Computed values

We ran DFT-PBEsol on Y2Sc2InN5 (Immm, no. 71) (remark: doubtful) and found that its εs is 74.4.
In experiments on unstrained Sb2Se3 (Pnma), the volume is 26.92 Å³/atom (diffraction). We ran PET-OMat-S+D3(BJ) (machine-learned potential) on orthorhombic antimony selenide (biaxial ε∥ = -2%, (100) plane) and found that its mean atomic volume is 25.9 A^3/atom.
We ran hybrid DFT (HSE06) on TiV4AlC2 (P-6m2, no. 187) and found that its density of electronic states g(E) within roughly 0.2 eV on either side of the Fermi level is 0.524 states/eV per atom.
We ran DFT (r2SCAN) on CaSn2Sb (P4/mmm, no. 123) (biaxial ε∥ = -1.5%, (001) plane) (remark: without LO-TO splitting) and found that its highest-frequency Γ mode without LO–TO splitting is 186 cm-1.
When Fe4Al3Si (P4/mmm) is calculated with hybrid DFT (HSE06) (remark: doubtful: it relaxed to a cell whose proportions differ from the given one's by over 8%; without LO-TO splitting), the highest-frequency Γ mode without LO–TO splitting is 474 cm-1.
When La2SeF2Cl2 (R-3m) is calculated with DD-r2SCANH+SOC, the theoretical band-gap energy is 4.53 eV.
We ran DFT (r2SCAN) on MnRu2As (Fm-3m, no. 225) and found that its ΔHf is -0.23 eV per atom.
When Nb4CN (I-4m2, no. 119) is calculated with PET-OMAD-S (machine-learned potential), the shear modulus (VRH average) is 69.70 GPa, the Young's modulus (Voigt–Reuss–Hill average) is 186.9 GPa, the C11 is 384.1 GPa, the C12 is 157.1 GPa, the C13 is 136.7 GPa and the C33 is 215.2 GPa.